| Crystal | Symmetry | System | measured | Theory | Remark | Computed band gap Eg [eV] |
|---|---|---|---|---|---|---|
| CdSnSb2 | - | (11-20) film, about 7 Å thick (on the ordered crystal's own axes), with P for the outermost Sb | - | PBEsol | - | 0.0 |
| (11-20)-oriented AlAsIn2P2 surface | P3m1 | 4.2 Å thick layer | - | HSE06@PBE | - | 2.5 |
| ordered Ca2Si0.5Ge0.5 | P4/mmm | - | - | PBE0@PBE | - | 1.7 |
| Sb2S3 | R-3m | sheet, 3 layers | bulk Sb2S3 (orthorhombic, Pnma): band gap 1.7 eV (300 K) | HSEsol | - | 0.8 |
| (100)-oriented tetragonal hafnia surface | - | 10.7 Å thick layer | bulk HfO2 (phase not stated): band gap 5.8 eV (approximate value) | HSE06@PBE | - | 5.5 |
| (110)-oriented cubic gallium(III) phosphide surface | - | 9.6 Å thick layer | bulk GaP (zincblende, F-43m): band gap 2.35 eV (0 K) | r²SCAN | - | 1.2 |
| CoFe2Mn | P4mm | - | - | PBEsol | - | 0.0 |
| zinc-blende BP | F-43m | - | band gap 2.0 eV (zinc blende) | r²SCAN | - | 1.4 |
| Ga4AlAs5 | Cm | (010) surface, 4.1 Å film | Al0.2Ga0.8As (alloy, F-43m): band gap 1.76 eV (film, low temperature, -400 mV bias, photocurrent onset) | HSE06@PBE | - | 2.3 |
| cubic tantalum monocarbide | - | - | - | r2SCAN+D3(BJ)-ATM | - | 0.0 |
| O6SnSr2Zr | I4/m | - | - | r²SCAN | - | 4.8 |
| (10-10)-oriented α-tantalum hemicarbide surface | - | 13.4 Å thick layer | bulk Ta2C (P-3m1): band gap 0 eV (a metal, no gap) | r²SCAN | - | 0.0 |
| ordered SnS1.75Se0.25 | Pm | two-dimensional crystal, 2-layer-thick film | - | optB88-vdW | - | 1.2 |
| ordered Ge0.5Si0.5O2 | P2 | - | - | B3LYP | - | 6.6 |
| As4S3Se3 | Cm | - | As4S3Se3 (amorphous): optical gap 2.0 eV | HSE06@PBE | - | 1.2 |
| LaLuO6ScY | R3 | - | - | PBEsol | - | 3.9 |
| Ge2Sc2Se5 | P-3m1 | - | - | HSE06 | - | 1.2 |
| MnPS3 (manganese phosphorus trisulfide) | C2/m | two-dimensional crystal, 2-layer-thick film | bulk MnPS3 (monoclinic, C2/m): band gap 3.0 eV | rVV10 | not the ground state; doubtful: the gap is so narrow that the bands may be crossed or inverted | 0.0 |
| ordered Ge1.5Si1.5N4 | P-6 | - | - | HSE06 | - | 4.8 |
| Na4MgTe2Cl2 | I4/mmm | - | - | PBE+D3(BJ) | - | 0.7 |
| zinc-blende aluminum antimonide | - | - | band gap 1.63 eV (300 K) | GW (G0W0 from PBEsol) | - | 1.6 |
| ordered In0.5Ga0.5Se | R3m | two-dimensional crystal, 1-layer | - | HSE06@PBE | - | 2.3 |
| SSeSn | Imma | - | SSeSn (alloy, P-3m1): band gap 1.59 eV (nanostructure, diffuse reflectance) | r²SCAN | - | 0.7 |
| Ag2CO3 | P21/m | (001) surface, 4.9 Å film | bulk Ag2CO3 (monoclinic, P21/m): band gap 2.5 eV | PBE | - | 1.5 |